DFT results

## ZrReS3Te (space group P3m1), -1.2% biaxial strain in the (0001) plane
optB88-vdW results
DOS within ~0.2 eV of EF: 0.944 states/eV per atom

## CoGe (space group #194)
PBEsol results
DOS within ~0.2 eV of EF: 0.542 states/eV per atom
average band velocity magnitude at EF: 5.097 10⁵ m/s

## Sr2TiNbO6 (space group #123)
MS2 results
DOS within ~0.2 eV of EF: 0.201 states/eV per atom

## WC-type NbN (space group P-6m2), +2% uniaxial strain along [1-100]
PBE results
DOS within ~0.2 eV of EF: 0.114 states/eV per atom
total energy per atom referenced to zero strain: 6.513 meV atom⁻¹
uniaxial stress (tension positive): 9.573 GPa

## ordered NbAs0.5P0.5 (space group #44), +1.5% strain applied along the [001] axis
r2SCAN results
remark: doubtful
DOS within ~0.2 eV of EF: 0.162 states/eV per atom

## GeSn7 (space group P-43m), +0.8% uniaxial strain along [110]
r2SCAN results
DOS within ~0.2 eV of EF: 0.056 states/eV per atom
total energy per atom referenced to zero strain: 0.416 meV atom⁻¹
uniaxial stress (tension positive): 0.537 GPa

## Sr2Fe2OS2F2 (space group #139), +1% strain applied along the [100] axis
PBE results
DOS within ~0.2 eV of EF: 0.393 states/eV per atom
largest on-site spin moment: 3.423 Bohr magnetons
total energy per atom referenced to zero strain: 0.387 meV atom⁻¹
uniaxial stress (tension positive): 0.967 GPa
expt.: unstrained Sr2Fe2OS2F2 (I4/mmm): ordered moment 3.3 μB (for Fe, 12 K, neutron powder diffraction)

## CoNiAl2 (space group Cmcm), +2% biaxial strain in the (001) plane
PBE results
DOS within ~0.2 eV of EF: 0.668 states/eV per atom
DOS spin polarization near EF: -15.24 %
largest on-site spin moment: 0.400 Bohr magnetons
total energy per atom referenced to zero strain: 9.119 meV atom⁻¹
mean in-plane normal stress in the tension-positive convention: 6.029 GPa

## Ni2GeSi (space group Pmn21), -2% biaxial strain in the (010) plane
optB88-vdW results
DOS within ~0.2 eV of EF: 0.307 states/eV per atom

## BaNi2GeSn (space group #107)
WC results
DOS within ~0.2 eV of EF: 0.673 states/eV per atom

## TiVO4 (space group #65), biaxial ε∥ = +1.6%, (100) plane
PBE results
DOS within ~0.2 eV of EF: 0.499 states/eV per atom
DOS spin polarization near EF: 99.67 %
largest on-site spin moment: 0.837 Bohr magnetons

## Li4CoCuIn2 (space group #160), biaxial ε∥ = +1.5%, (11-20) plane
LDA results
DOS within ~0.2 eV of EF: 0.518 states/eV per atom
largest on-site spin moment: 0.000 Bohr magnetons

## TlGaBi2 (space group #123), cell parameters taken from TlInBi2
PBE results
remark: doubtful: the k-mesh, or the interpolation on it, may be too coarse
DOS within ~0.2 eV of EF: 0.511 states/eV per atom
average band velocity magnitude at EF: 6.618 10⁵ m/s

## Fe6Ga2C (space group #123)
PBEsol results
DOS within ~0.2 eV of EF: 0.734 states/eV per atom
DOS spin polarization near EF: -64.35 %
largest on-site spin moment: 2.221 Bohr magnetons

## Ge2Si (space group #225)
PBE results
DOS within ~0.2 eV of EF: 0.518 states/eV per atom
average band velocity magnitude at EF: 11.36 10⁵ m/s
Drude ħω_p (rms average over x, y and z): 9.780 eV
direction-averaged resistivity scaling figure of merit (ρ0λ): 6.180 10⁻¹⁶ Ω m²

## rocksalt ZrO
LDA results
DOS within ~0.2 eV of EF: 0.486 states/eV per atom

## ordered Sn0.125Si0.875 (space group #146), cell parameters taken from GeSi7
GFN1-xTB (tight binding) results
DOS within ~0.2 eV of EF: 0.144 states/eV per atom

## GaH2F (space group #123)
PBEsol results
DOS within ~0.2 eV of EF: 0.063 states/eV per atom

## Sn2PbSi (space group #160), +2% strain applied along the [0001] axis
PBEsol results
DOS within ~0.2 eV of EF: 0.135 states/eV per atom
total energy per atom referenced to zero strain: 2.818 meV atom⁻¹
uniaxial stress (tension positive): 1.415 GPa

## In2AlAsSb2 (space group #156), biaxial ε∥ = -1.6%, (0001) plane
PBEsol results
remark: doubtful
DOS within ~0.2 eV of EF: 0.047 states/eV per atom

## Zr4WC5 (space group #166), biaxial ε∥ = +2%, (0001) plane
LDA results
DOS within ~0.2 eV of EF: 0.249 states/eV per atom

## HgPbBi2 (space group #123)
LDA results
DOS within ~0.2 eV of EF: 0.499 states/eV per atom
average band velocity magnitude at EF: 10.24 10⁵ m/s

## HfNb2MoN4 (space group Cm), +1.5% uniaxial strain along [001], other dimensions held
PBE results
DOS within ~0.2 eV of EF: 0.333 states/eV per atom
total energy per atom referenced to zero strain: 3.795 meV atom⁻¹
uniaxial stress (tension positive): 7.704 GPa

## GeSiCSn (space group #160), biaxial ε∥ = -1%, (0001) plane
PBE results
DOS within ~0.2 eV of EF: 0.053 states/eV per atom
total energy per atom referenced to zero strain: 2.801 meV atom⁻¹
mean in-plane normal stress in the tension-positive convention: -2.250 GPa